formula, symmetry, theory, computed VBM–CBM gap [eV], experimental value
PbSe, Cmcm, HSE06 with spin-orbit coupling, 0.79, "PbSe (halite, Fm-3m): band gap = 0.27 eV"
TiSnO4, Cmm2, DD-r2SCANH with spin-orbit coupling, 4.22, -
NaMo2O4, P-1, hybrid DFT (HSE06), 1.00, -
K2TaSbO6, Fm-3m, DD-RSH-CAM with spin-orbit coupling, 5.79, -
SiAsS, P-1, r2SCAN+rVV10, 1.48, -
ordered Mg0.5Cd0.5S, R3m, HSE06+D3, 3.07, -
ZnO, P63mc, hybrid DFT (HSE06), 2.47, "ZnO (phase not stated): band gap = 3.35 eV (bulk, listed as optical band gap)"
Na2Pb2Te3, R-3m, hybrid DFT (HSE06), 1.66, -
NaAu3Ga4S8, C2, r2SCANh, 1.97, -
Li3Ta3OS2F12, P4/n, DD-r2SCANH with spin-orbit coupling, 6.41, -
Ca2HgCdS4, R-3m, hybrid DFT (HSE06), 2.68, -
BaY3Te4, P63mc, r2SCAN+rVV10, 0.00, -
RaGe2Te3Se2, Fd-3m, r2SCAN+rVV10, 0.87, -
BaGeO3, P63cm, DFT (r2SCAN), 4.56, -
Ge5P12Se5, Pm, hybrid DFT (HSE06), 0.72, -
Na4SnGeBr2Cl6, Pm, r2SCAN+rVV10, 3.08, -
Mg4W3Mo3O16, P3m1, DFT (r2SCAN), 1.52, -
ZnAlON, P41212, r2SCANh, 3.96, -
TeO2, Pbca, HSE06+D3, 3.42, optical gap = 3.7 eV (optical absorption)
La3Mg2Sb3O14, R-3m, DFT (r2SCAN), 3.62, -
Ba3Al8SnTe16, C2, hybrid DFT (HSE06), 2.36, -
RhH3, R-3c, DFT (r2SCAN), 0.34, -
Fr2CsH3, Cmcm, hybrid DFT (HSE06), 3.11, -
ordered Cd0.25Zn0.75Se, Pmn21, hybrid DFT (HSE06), 2.21, "Cd0.25Zn0.75Se (alloy, F-43m): band gap = 2.46 eV (film, 15 K, photoluminescence)"
ZnMoO4, P2/c, hybrid DFT (HSE06), 3.56, "band gap = 3.17 eV (powder, diffuse reflectance)"
ilmenite ZnSnO3, -, hybrid DFT (HSE06), 3.43, "optical gap = 3.7 eV (at an unstated temperature, by optical absorption)"
BiTiSbO6, P312, vdW-DF-cx, 1.76, -
ilmenite-type CuVO3, R-3, hybrid DFT (HSE06), 1.73, -
Cs3AuSi4, Pmmn, DD-r2SCANH with spin-orbit coupling, 1.39, -
Li4UO2N2, Im-3m, hybrid DFT (HSE06), 1.78, -
AlSiCN, P3m1, DD-r2SCANH, 5.04, -
dolerophanite (Cu2O(SO4)), -, hybrid DFT (HSE06), 3.48, -